- TlGaSb2 (P4/mmm), on the lattice of TlGaBi2: PBE calculated band gap 0.00 eV
- BaTaS3 (P63/mmc): PBE volume 23.9 Å³ per atom; vs experimental value: volume = 23.31 Å³/atom (diffraction)
- V13Cu3 (P4/mmm): LDA calculated band gap 0.00 eV
- GaAlAsSb (R3m), under biaxial strain of -3% in the (0001) plane: PET-MAD-S 1.6 (machine-learned potential) volume 24.7 Å³ per atom
- PtInAl2 (P-3m1): PET-OMAD-S (machine-learned potential) (remark: without LO-TO splitting) highest zone-center phonon 299 cm⁻¹
- BaCaSn2O6 (Imm2): rigid-ion Morse (force field) volume 13.4 Å³ per atom
- hafnium zirconate (Pmmn), uniaxial strain ∥ [001]: +0.8%: PBE calculated band gap 4.22 eV
- ThAu2Al2 (P4/nmm), +0.75% biaxial strain in the (110) plane: PBEsol density of states within about 0.2 eV of the Fermi level 0.408 states/eV per atom, energy relative to the unstrained cell 1.349 meV/atom, mean in-plane stress, positive in tension 1.455 GPa